DFT results

Lu2TeS in R3m
functional: r²SCAN
N(E) within ~0.2 eV of EF: 0.150 states/eV per atom
Hill-averaged shear modulus GH: 53.10 GPa
VRH Young's modulus: 132.2 GPa
total-energy difference E − E_R-3m: -32.67 meV/atom
Poisson's ratio (Hill): 0.245
polycrystalline longitudinal elastic wave velocity vl: 4.135 km s⁻¹

D022 VPt3 in I4/mmm
functional: MS2
N(E) within ~0.2 eV of EF: 0.802 states/eV per atom
mean Fermi velocity ⟨vF⟩: 3.899 10⁵ m/s
spin polarisation in the vicinity of the Fermi level: 33.34 %
maximum spin magnetic moment on a single atom: 1.171 μB
measured: VPt3 (phase not stated): ordered moment = 1 μB (for V, 1.7 K, atomically ordered)

monoclinic Cu2Te2Se in C2/m, monoclinic
functional: GGA-PBEsol
N(E) within ~0.2 eV of EF: 0.489 states/eV per atom

C38-type manganese aluminum germanide, -1.5% biaxial strain in the (001) plane
functional: GGA-PBEsol
N(E) within ~0.2 eV of EF: 0.534 states/eV per atom
spin polarisation in the vicinity of the Fermi level: -34.42 %
maximum spin magnetic moment on a single atom: 1.862 μB
strain energy per atom: 5.528 meV/atom
mean in-plane stress σ∥ (positive = tensile): -4.250 GPa
measured: unstrained MnAlGe (P4/nmm): ordered moment = 1.4 μB (powder, for Mn, neutron diffraction)

orthorhombic Sc5BiSe4 in Immm, orthorhombic, +0.5% biaxial strain in the (001) plane
functional: HSE
N(E) within ~0.2 eV of EF: 0.462 states/eV per atom

Mn3AlB4 in Pmmm
functional: GGA-PBEsol
N(E) within ~0.2 eV of EF: 0.441 states/eV per atom
spin polarisation in the vicinity of the Fermi level: 17.64 %
maximum spin magnetic moment on a single atom: 1.620 μB
E_MCA (positive: easy axis, negative: easy plane): 0.018 meV/atom
MAE density (easy axis if positive): 0.353 MJ/m³
local orbital moment on the most magnetic species: -0.005 μB

cubic CaAu4Sn in F-43m, cubic
functional: revTPSS
N(E) within ~0.2 eV of EF: 0.232 states/eV per atom

Au5Sn in R32, +1.5% shear strain between [0001] and [1-100]
functional: LDA
N(E) within ~0.2 eV of EF: 0.284 states/eV per atom

hexagonal Pd5Cu in P-6m2, hexagonal
functional: HSE
N(E) within ~0.2 eV of EF: 1.149 states/eV per atom

orthorhombic Mo3CoPt2Ni2 in Pmmm, orthorhombic
functional: r²SCAN
N(E) within ~0.2 eV of EF: 0.822 states/eV per atom
spin polarisation in the vicinity of the Fermi level: 13.70 %
maximum spin magnetic moment on a single atom: 1.776 μB

ThCr2Si2-type BaPd2As2 in I4/mmm, tetragonal
functional: GGA-PBEsol
N(E) within ~0.2 eV of EF: 0.440 states/eV per atom

monoclinic Sc2CoCGe in C2/m, monoclinic
functional: r²SCAN+rVV10
N(E) within ~0.2 eV of EF: 0.533 states/eV per atom